crystal; symmetry; case; theory; result; experiment
orthorhombic GeO2; Pbcn; element: Ge; harmonic phonons in HSE06 (as a correction to r²SCAN's); "lowest ω_opt(Γ) from HSE06 (< 0 if imaginary) 140 1/cm; highest Γ-point phonon frequency without LO-TO splitting (HSE06) 849 1/cm; wavenumber of the softest cell-doubling phonon with the HSE06 hybrid functional (negative when imaginary) 80 1/cm; frequency of the most unstable phonon mode in HSE06 (negative, or 0 if all modes are stable) 0 1/cm; maximum phonon frequency (HSE06) 849 1/cm; ⟨ω_ph⟩ (HSE06) 460 1/cm"; GeO2 (rutile, P42/mnm): highest zone-centre phonon = 870 cm⁻¹ (single crystal, nonpolarized backscattering Raman)
trigonal TeO2; P3_221; element: O; harmonic phonons in HSE06 (as a correction to r²SCAN's); "lowest ω_opt(Γ) from HSE06 (< 0 if imaginary) 43 1/cm; highest Γ-point phonon frequency without LO-TO splitting (HSE06) 854 1/cm; wavenumber of the softest cell-doubling phonon with the HSE06 hybrid functional (negative when imaginary) -57 1/cm; frequency of the most unstable phonon mode in HSE06 (negative, or 0 if all modes are stable) -57 1/cm; maximum phonon frequency (HSE06) 886 1/cm"; TeO2 (P43212): highest zone-centre phonon = 786 cm⁻¹ (single crystal, 85 K, Raman scattering)